DFT results

CsCl-type RhIn (Pm3̄m) ((001) plane strained biaxially by -1%) was studied in r2SCAN meta-GGA, where its cell volume per atom equals 16.5 A^3/atom. As measured, unstrained RhIn (Pm-3m) has a volume of 16.32 Å³/atom (diffraction).
Within HSEsol, SrCaZn (P4/nmm) is found to have an electronic density of states near the Fermi level (within about 0.2 eV) of 0.883 states/eV per atom.
NaRuF6 (R-3) (+1% biaxial strain in the (0001) plane) was studied in BLYP, where its frequency of the lowest Γ-point optical mode (negative values denote imaginary frequencies) equals 90.42 cm⁻¹.
Ti2MoAu (P4/mmm) was studied in AM05, where its cell volume per atom equals 15.8 A^3/atom.
Within HSE06 hybrid DFT, MgZn4S4Te (R3m) is found to have a calculated E_gap of 1.29 eV.
Within GGA-PBEsol, InAlN₂ (P3m1) ((112̄0) plane strained biaxially by +0.5%) is found to have a cell volume per atom of 13.0 A^3/atom.
Within GGA-PBEsol, Be₂Zn₃SSe₄ (R3m) (under 4 GPa pressure) is found to have a cell volume per atom of 18.6 A^3/atom.
Hf2NbN2 (R-3m) was studied in r²SCAN+rVV10, where its cell volume per atom equals 13.5 A^3/atom.
MgFePt2 (P4/mmm) (-0.5% biaxial strain in the (001) plane) was studied in SevenNet-l3i5 (machine-learned potential) (remark: doubtful: it relaxed to a cell whose proportions differ from the given one's by over 8%), where its energy difference ΔE with respect to the unstrained lattice equals 0.657 meV atom⁻¹ and its mean in-plane stress σ∥ (positive = tensile) equals -1.531 GPa.
Within HSE06 hybrid DFT, chromium disulfide (Pa3̄) is found to have a calculated E_gap of 0.00 eV.
YRh (P6₃/mmc) was studied in MACE-MPA-0 (machine-learned potential), where its frequency of the lowest Γ-point optical mode (negative values denote imaginary frequencies) equals 105.7 cm⁻¹.
osmium diboride (P6₃/mmc) was studied in DFT-LDA (remark: without LO-TO splitting), where its highest Γ-point phonon frequency equals 735 cm⁻¹.
MgHgZnCdTe₄ (Cm) ((010) plane strained biaxially by -2%) was studied in SevenNet-l3i5 (machine-learned potential), where its energy difference ΔE with respect to the unstrained lattice equals 4.334 meV atom⁻¹ and its mean in-plane stress σ∥ (positive = tensile) equals -0.982 GPa.
TiSi₂C₃ (P3m1) was studied in r2SCAN meta-GGA, where its cell volume per atom equals 11.2 A^3/atom.
Within DFT-LDA, B2 rhodium aluminide (Pm3̄m) ((111) plane strained biaxially by +2%) (remark: without LO-TO splitting) is found to have a highest Γ-point phonon frequency of 312 cm⁻¹.
Within GGA-PBEsol, LiZnH₃ (R3̄c) is found to have a one-third of the trace of the high-frequency dielectric tensor of 4.937, a directionally averaged long-wavelength refractive index of 2.222 and a Δn (ne − no) of -0.072.